DFT results

Within GGA-PBEsol, HfZr₂NbO₈ in P4̄m2 (at 12 GPa) is found to have a volume of 10.2 Å^3/atom.

InAlNSb in R3m was studied in RPBE+D3, where its electronic density of states near the Fermi level (within about 0.2 eV) equals 0.239 states/eV per atom and its mean Fermi velocity ⟨v_F⟩ equals 4.542 10⁵ m/s.

NaMg₂As₂ in R3̄m was studied in optB88-vdW, where its electronic density of states near the Fermi level (within about 0.2 eV) equals 0.324 states/eV per atom.

TiCrO₂ in P3̄m1 was studied in GGA-PBEsol, where its electronic density of states near the Fermi level (within about 0.2 eV) equals 0.812 states/eV per atom, its mean Fermi velocity ⟨v_F⟩ equals 1.844 10⁵ m/s, its DOS spin polarization near E_F equals 29.34 % and its maximum atom-resolved spin moment equals 3.550 Bohr magnetons.

Within PET-MAD-S 1.6 (machine-learned potential), La₂ScAlO₆ in I4/m is found to have a volume of 12.0 Å^3/atom.

Within GGA-PBE, Cs₄BiTaF₁₂ in P3̄m1 (-3% uniaxial strain along [1-100]) is found to have an a-axis lattice constant of 6.584 Å, a ρ of 4.529 g/cc, a mean nearest-neighbour distance of 2.295 Å, a d_min(Cs–first shell) of 2.834 Å, a distance from cesium to the furthest atom in its first coordination sphere of 3.391 Å and an average transverse strain of 1.011 %.

A 2D form of InGaSe₂ was studied in HSE06@PBE, where its computed smallest valence-to-conduction band gap at the same k-point equals 2.196 eV.

PtSb₂ in Pa3̄ (on the lattice of PtBi2) was studied in rev-vdW-DF2, where its electronic density of states near the Fermi level (within about 0.4 eV) equals 0.330 states/eV per atom.

Within GGA-PBE, ZrSe₂ in I4̄2d (remark: without LO-TO splitting) is found to have an ω_max(Γ) of 260 1/cm.

Se in P3₁21 was studied in revPBE+D3(BJ), where its lowest zone-center optical phonon frequency (negative if imaginary) equals 136.2 1/cm.

Within MACE-MPA-0 (machine-learned potential), In2ScLaO6 in P-6m2 is found to have an enthalpy of formation of -2.44 eV per atom.

Within GGA-PBE, a 2D form of Fe₂AsCl (+0.8% uniaxial strain along a shortest lattice vector) is found to have a net magnetic moment μ of 1.17 μ_B/atom.

Within GGA-PBE, emplectite (CuBiS₂) is found to have a volume of 22.4 Å^3/atom. When CuBiS2 (Pnma) is measured, the volume is 21.81 Å³/atom (diffraction).

BiSe2 in Pa-3 was studied in PBE+D3(BJ), where its ΔE (vs. C2/m phase) equals 209.4 meV per atom.

Within GGA-PBE, PbGeCSe in R3m (at 2 GPa) (remark: doubtful: the gap is so narrow that the bands may be inverted) is found to have a harmonic average of the effective mass of holes over crystal directions of 0.418 m_0.

PtAgCu₂ in P2/m was studied in SevenNet-0 (machine-learned potential), where its compression modulus equals 148 GPa.

Within SevenNet-l3i5 (machine-learned potential), KLaZr₂O₆ in I4̄2m (-3.6% biaxial strain in the (001) plane) is found to have a volume of 13.7 Å^3/atom.

Within GGA-PBE, rock-salt EuS in Fm-3m (-1.6% uniaxial strain along [111]) is found to have a volume of 24.7 Å^3/atom. When unstrained EuS (Fm-3m) is measured, the volume is 26.58 Å³/atom (diffraction).

Within SevenNet-l3i5 (machine-learned potential), TiWPtAl in P4mm is found to have a volume of 15.4 Å^3/atom.

Within GGA-PBEsol, ZrTiSi₄ in Amm2 is found to have an enthalpy of formation of -0.71 eV per atom.

SnC in Imm2 was studied in r2SCAN+rVV10, where its computed energy band gap equals 0.00 eV.

InAlPAs in R3m was studied in GGA-PBE, where its computed smallest valence-to-conduction band gap at the same k-point equals 0.799 eV.

Within DFT-LDA, MnCoPt₆ in P4/mmm is found to have a net magnetic moment μ of 0.91 μ_B/atom.

GeSi₃ in P3m1 was studied in r²SCAN, where its volume equals 20.7 Å^3/atom.